Calculated properties

Formula  Space group  Method  Remark  Bulk modulus [GPa]  experimental value
Cu3Au-type TiZn3  -  PBEsol  -  114  -
MnNi2  I4/mmm, tetragonal  SevenNet-l3i5 (machine-learned potential)  not the ground state  221  -
platinum  -  PBEsol  -  285  bulk modulus 278.3 GPa (298 K, isothermal)
θ-tantalum mononitride  P-6m2, hexagonal  PET-OMat-S (machine-learned potential)  -  341  bulk modulus 351 GPa (powder, in situ high-pressure X-ray diffraction)
CsF  P63/mmc  r²SCAN  -  20  CsF (rock-salt, Fm-3m): bulk modulus 23.5 GPa
TiMoCo4  R-3m  MACE-MPA-0 (machine-learned potential)  -  178  -
BaHgSe2  R-3m, rhombohedral  PBE  -  21  -
KPbIClBr  Pmmm, orthorhombic  LDA  -  29  -
cubic perovskite calcium titanium oxide  -  PBE  -  176  CaTiO3 (orthorhombic perovskite, Pnma): bulk modulus 181 GPa (300 K, high-pressure XRD equation of state)
CsYHf2O6  P4/mmm, tetragonal  MACE-MPA-0 (machine-learned potential)  -  165  -
ZrTaAlC  P-3m1  PET-OMat-S (machine-learned potential)  -  144  -
GaSi11  Cm, monoclinic  PET-MAD-S 1.6 (machine-learned potential)  -  88  -
Zr2SSe3  C2, monoclinic  MACE-MPA-0 (machine-learned potential)  -  4  -
TlInSSe  R3m, rhombohedral  PBE  -  43  -
HfTi2SiO8  Pmmm, orthorhombic  SevenNet-l3i5 (machine-learned potential)  -  227  -
In5P4Sb  Imm2, orthorhombic  PET-MAD-S 1.6 (machine-learned potential)  -  59  -